DFT results

Crystal, Space group, System, experiment, Method, Result
NiFe, No. 160, "cobalt replacing nickel (Co_Ni) (site 1 of 4), 25% Co-doped", -, PBEsol, cell length a 2.478 Å; lattice parameter c 48.78 Å; average bond length at the dopant site (12 nearest neighbors) 2.479 Å; per-atom volume change ΔV/V_0 0.044 %
HfTiSSe₃, No. 156, "iodine replacing selenium (I_Se) (site 6 of 6), 1 of 18 replaced", -, r2SCAN+D3(BJ), cell length a 3.625 Å; lattice parameter c 24.28 Å; average bond length at the dopant site (3 nearest neighbors) 2.931 Å; per-atom volume change ΔV/V_0 0.968 %
Mg₆TiO₈, No. 225, "sodium replacing magnesium (Na_Mg), 1 of 24 replaced", -, r2SCAN, cell length a 8.454 Å; average bond length at the dopant site (6 nearest neighbors) 2.229 Å; per-atom volume change ΔV/V_0 0.952 %
Hf2RuRh, Fm-3m, -, -, r2SCAN, cell length a 6.480 Å; D_calc 13.70 g/cm^3; mean NN distance 2.806 Å; closest atom–atom distance 2.806 Å
Ti₂Sn, No. 194, -, "a = 4.653, c = 5.7 Å (diffraction)", r2SCAN, cell length a 4.731 Å; lattice parameter c 5.617 Å
In₄PAs₂Sb, No. 1, "silicon replacing phosphorus (Si_P), 1 of 4 replaced", -, r2SCAN, cell length a 4.346 Å; lattice constant b 7.576 Å; lattice parameter c 7.575 Å; average bond length at the dopant site (4 nearest neighbors) 2.586 Å; per-atom volume change ΔV/V_0 0.151 %
tetragonal strontium hafnate, No. 140, "vanadium replacing strontium, 1 of 8 replaced", -, r2SCAN, cell length a 5.717 Å; lattice parameter c 8.207 Å; per-atom volume change ΔV/V_0 -1.926 %
SnGe₂Te₃, No. 156, -, -, r2SCAN+rVV10, cell length a 4.258 Å; lattice parameter c 11.07 Å